[PBEsol+D4] tetragonal SrCuO2 (space group P4/mmm, no. 123), at the lattice parameters of CaCuO2 (remark: without LO-TO splitting): top zone-centre optical mode = 591 cm^-1; vs experiment: unstrained SrCuO2 (Cmcm): highest zone-centre phonon 580 cm⁻¹ (single crystal, polarized far-infrared reflectivity fit)